Simulation summary

Formula	Symmetry	System	experimental value	Method	Remark	Result
In₃Al₃P₅Sb	Pm	tin dopant on an aluminum site (SnAl) (site 3 of 3), 1 in 6	-	hybrid DFT (HSE06)	doubtful	calculated widest band gap in the vicinity of the Fermi level 0.454 eV
cesium potassium indium chloride CsK₂InCl₆	R3	-	-	DD-r2SCANH	-	calculated widest band gap in the vicinity of the Fermi level 7.639 eV; calculated energy gap between occupied and unoccupied states 7.639 eV
scandium indium aluminum nitride Sc₅In₂AlN₈	C222	neutral antisite aluminum on the indium sublattice (AlIn), 48-atom cell	-	GW (G0W0@r2SCAN)	-	calculated widest band gap in the vicinity of the Fermi level 2.148 eV; calculated energy gap between occupied and unoccupied states 2.148 eV
Al₈PAs₅Sb₂	Cm	-	-	DFT (r2SCAN)	-	calculated widest band gap in the vicinity of the Fermi level 1.231 eV; calculated energy gap between occupied and unoccupied states 1.231 eV
AlSiP	P3m1	-	-	r2SCAN+D4	-	calculated widest band gap in the vicinity of the Fermi level 1.264 eV; calculated energy gap between occupied and unoccupied states 1.264 eV
hafnium tin platinum selenide HfSnPt₂Se₈	P2/m	-	-	DD-RSH-CAM	-	calculated widest band gap in the vicinity of the Fermi level 0.738 eV; calculated energy gap between occupied and unoccupied states 0.738 eV
Sr₄BiTe₂Br	I4/mmm	iodine dopant on a bromine site (IBr), 1 in 4	-	DD-RSH-CAM	-	calculated widest band gap in the vicinity of the Fermi level 1.919 eV; calculated energy gap between occupied and unoccupied states 1.919 eV
NaNpCO₅	Pmn2₁	neutral oxygen vacancy (VO) (site 3 of 4), 32-atom cell	-	LDA+U	doubtful	calculated widest band gap in the vicinity of the Fermi level 1.684 eV
InSiS3	P-31m	-	-	rev-vdW-DF2	-	calculated widest band gap in the vicinity of the Fermi level 1.079 eV; calculated energy gap between occupied and unoccupied states 1.079 eV
scandium indium nitride ScIn₂N₃	Immm	neutral scandium vacancy (VSc), 30-atom cell	-	DFT (PBEsol)	-	calculated widest band gap in the vicinity of the Fermi level 1.126 eV; calculated energy gap between occupied and unoccupied states 0.000 eV
LaHCl₂	R3m	neutral copper interstitial (Cuᵢ), 28-atom cell	-	HSE06+D3(BJ)	-	calculated widest band gap in the vicinity of the Fermi level 3.319 eV; calculated energy gap between occupied and unoccupied states 0.665 eV; total spin moment ms of the cell 1 μB; largest single-site spin moment (m_max) 0.060 μB
Al₆P₃As₂Sb	Cm	-	-	OFR2	-	calculated widest band gap in the vicinity of the Fermi level 0.998 eV; calculated energy gap between occupied and unoccupied states 0.998 eV
RbEuAsS₃	P2₁/c	neutral europium vacancy (VEu), 24-atom cell	undoped RbEuAsS3 (P21/c): band gap = 2.0 eV	HISS	-	calculated widest band gap in the vicinity of the Fermi level 1.820 eV; calculated energy gap between occupied and unoccupied states 0.437 eV; total spin moment ms of the cell 19 μB; largest single-site spin moment (m_max) 6.901 μB
α-WO₃	P4/nmm	selenium dopant on a tungsten site (SeW), 1 in 8	undoped WO3 (P21/c): band gap = 2.8 eV (approximate)	hybrid DFT (HSE06)	-	calculated widest band gap in the vicinity of the Fermi level 2.605 eV; calculated energy gap between occupied and unoccupied states 2.605 eV
strontium calcium lead sulfide Sr₂CaPbS₄	P2/m	neutral antisite calcium on the strontium sublattice (CaSr) (site 1 of 2), 32-atom cell	-	DFT (r2SCAN)	-	calculated widest band gap in the vicinity of the Fermi level 2.704 eV; calculated energy gap between occupied and unoccupied states 2.704 eV
hexagonal Gd2O3	P-3m1	Sr substituting for Gd, 1 in 12	undoped Gd2O3 (Ia-3): band gap = 5.3 eV (approximate)	DFT (PBEsol)	-	calculated widest band gap in the vicinity of the Fermi level 2.897 eV; calculated energy gap between occupied and unoccupied states 0.000 eV
ordered InP₀.₇₅As₀.₂₅	Pm	neutral indium vacancy (VIn) (site 8 of 8), 32-atom cell	-	BEEF-vdW	doubtful	calculated widest band gap in the vicinity of the Fermi level 0.321 eV
AgNCO	P21/m	-	-	r2SCAN+rVV10	-	calculated widest band gap in the vicinity of the Fermi level 2.188 eV; calculated energy gap between occupied and unoccupied states 2.188 eV
In4AlP4As	I-4m2	-	-	DFT (PBEsol)	-	calculated widest band gap in the vicinity of the Fermi level 0.699 eV; calculated energy gap between occupied and unoccupied states 0.699 eV
Ga₇NAs₆	I-4m2	aluminum dopant on a gallium site (AlGa) (site 2 of 4), 1 in 14	-	M08-SO	-	calculated widest band gap in the vicinity of the Fermi level 2.632 eV; calculated energy gap between occupied and unoccupied states 2.632 eV
SnZnO2	P-1	neutral Sn interstitial, 32-atom cell	-	hybrid DFT (HSE06)	-	calculated widest band gap in the vicinity of the Fermi level 0.637 eV; calculated energy gap between occupied and unoccupied states 0.637 eV
indium gallium aluminum phosphide InGaAl₂P₄	I-42m	-	-	r2SCAN+D4	-	calculated widest band gap in the vicinity of the Fermi level 1.951 eV; calculated energy gap between occupied and unoccupied states 1.951 eV
barium strontium rhenium oxide Ba₂SrReO₆	R-3	neutral barium vacancy (VBa), 30-atom cell	-	PBE0-1/3	-	calculated widest band gap in the vicinity of the Fermi level 2.583 eV; calculated energy gap between occupied and unoccupied states 1.014 eV; total spin moment ms of the cell 1 μB; largest single-site spin moment (m_max) 0.481 μB
HfZr₃S₄Se₄	P1	neutral zirconium vacancy (VZr) (site 3 of 3), 24-atom cell	-	TASK	-	calculated widest band gap in the vicinity of the Fermi level 1.447 eV; calculated energy gap between occupied and unoccupied states 1.447 eV